{"compound": "NiCo2TiSi5", "space_group": "P3m1, No. 156", "method": "DFT-PBEsol", "formation energy [eV/atom]": -0.60}
{"compound": "Zn4AtI7", "space_group": "Cm, No. 8", "method": "hybrid DFT (HSE06)", "remark": "doubtful: it includes the strain energy of another functional's geometry", "formation energy [eV/atom]": -0.69}
{"compound": "CrMnRh4Al2", "space_group": "P4/mmm", "method": "hybrid DFT (HSE06)", "volume [Å³/atom]": 13.6}
{"compound": "Ga3NiMn2", "space_group": "P4/mmm, No. 123", "method": "DFT-PBEsol", "formation energy [eV/atom]": -0.24}
{"compound": "MgS", "space_group": "R3m, No. 160", "method": "DFT-PBEsol", "bulk modulus [GPa]": 58, "observed": "MgS (Fm-3m): bulk modulus = 78.9 GPa (powder, high-pressure equation of state)"}
{"compound": "cotunnite-type CdF2", "system": "+3% biaxial strain in the (010) plane, other dimensions held", "method": "DFT-PBEsol", "energy relative to the unstrained cell [meV/atom]": 11.92, "mean in-plane stress, positive in tension [GPa]": 4.797}
{"compound": "CB4Cl6O", "space_group": "R3m, No. 160", "method": "HSE06+D3", "lattice constant a [Å]": 11.22, "lattice constant c [Å]": 7.609, "density [g/cm³]": 1.705, "mean distance to the nearest neighbour [Å]": 1.613, "shortest distance from B to its first shell of neighbours [Å]": 1.503, "longest distance from B to its first shell of neighbours [Å]": 1.749, "observed": "a = 11.15, c = 7.586 Å (292 K, diffraction)"}
{"compound": "B5N4Sb", "space_group": "Imm2, No. 44", "system": "on the lattice of B5N4As", "method": "TPSS", "density of states within about 0.2 eV of the Fermi level [states/eV per atom]": 0.105}
{"compound": "Ag2ScNaCl6", "space_group": "R3, No. 146", "method": "optPBE-vdW", "remark": "doubtful", "volume [Å³/atom]": 24.6}
{"compound": "HfCdTlKS4", "space_group": "I222, No. 23", "method": "TPSSh", "calculated smallest direct gap [eV]": 3.495}
{"compound": "Sn2CaS3", "space_group": "P-3m1, No. 164", "method": "SevenNet-0 (machine-learned potential)", "formation energy [eV/atom]": -0.95}
{"compound": "TlScK2F6", "space_group": "R3, No. 146", "method": "DFT-PBEsol", "hole mass (harmonic mean over directions) [m_e]": 3.417}